DFT results

r2SCAN gives Ni2Al3 (#139) a volume of 12 Å³ per atom.
r²SCAN+rVV10 predicts that WReS4 (Pmmn) has a volume of 18 Å³ per atom.
MACE-MPA-0 (machine-learned potential) gives SrCo2O3 (#65) a volume of 14 Å³ per atom.
r2SCAN gives rock-salt lithium fluoride a volume of 8 Å³ per atom. In the lab, it shows a volume of 8.17 Å³/atom (diffraction).
MACE-MPA-0 (machine-learned potential) predicts that Zn2Se3O (#224) has a volume of 19 Å³ per atom.
r2SCAN gives La6AgAuO12 (C2/m) a volume of 15 Å³ per atom.
LDA predicts that ordered SnTe0.25S1.75 (#156) (remark: doubtful: it relaxed to a cell whose proportions differ from the given one's by over 8%) has a volume of 23 Å³ per atom.
MACE-MPA-0 (machine-learned potential) predicts that CoIr5Cu2Al6 (#6) has a volume of 14 Å³ per atom.
MACE-MPA-0 (machine-learned potential) gives BaAu2GaSi (P4/nmm) a volume of 23 Å³ per atom.
PET-OMat-S (machine-learned potential) predicts that Sr2Pt2AlGa3Si2 (C2) has a volume of 20 Å³ per atom.
PBEsol predicts that CuI2Br (P21/m) has a volume of 31 Å³ per atom.
MACE-MPA-0 (machine-learned potential) gives SrAl4Ga2 (#25) a volume of 21 Å³ per atom.
r2SCAN gives monoclinic hafnium molybdate (#15) a volume of 13 Å³ per atom.
PET-MAD-S 1.6 (machine-learned potential) gives SiGe8C (#8) a volume of 20 Å³ per atom.
r2SCAN gives MoW2Mn6Si3 (C2/m) a volume of 12 Å³ per atom.
SevenNet-l3i5+D3(BJ) (machine-learned potential) gives Sr3CaCu2Sb2 (#115) a volume of 28 Å³ per atom.
PET-MAD-S 1.6 (machine-learned potential) gives ordered Si0.375Ge0.625 (#38) a volume of 23 Å³ per atom.
WC predicts that LaMnAl3 (#221) has a volume of 19 Å³ per atom.
rVV10 gives NbSeS (Cm) a volume of 21 Å³ per atom.
PET-MAD-S 1.6 (machine-learned potential) gives Ca2Sc2AlSe6 (#12) a volume of 24 Å³ per atom.
PBEsol gives Zr3Ta3SiGe2 (#174) a volume of 18 Å³ per atom.
PBEsol gives cubic perovskite BaMoO3 (#221) a volume of 13 Å³ per atom.
PBEsol predicts that Ti4MoCo3 (#123) has a volume of 13 Å³ per atom.
r2SCAN gives GaAl2PSb2 (Imm2) a volume of 26 Å³ per atom.
r2SCAN predicts that ordered Ta0.5Nb0.5Cr2 (#119) has a volume of 14 Å³ per atom.
PET-MAD-S 1.6 (machine-learned potential) gives LiAgMoO4 (I-4) a volume of 16 Å³ per atom.
PBEsol predicts that Ca2CuFeO3Se (#129) has a volume of 14 Å³ per atom.
PBEsol predicts that Co3Ni2 (#166) has a volume of 10 Å³ per atom.
r²SCAN+D3(BJ) predicts that Ag2SeS3Ta2O14 (#6) has a volume of 14 Å³ per atom.
PET-OMAD-S (machine-learned potential) predicts that LaCdInGaAl4 (#99) has a volume of 22 Å³ per atom.
PBEsol predicts that Ba2SrReO6 (#12) has a volume of 15 Å³ per atom.
PET-MAD-S 1.6+D3(BJ) (machine-learned potential) predicts that ordered WS1.5Se0.5 (#11) has a volume of 19 Å³ per atom.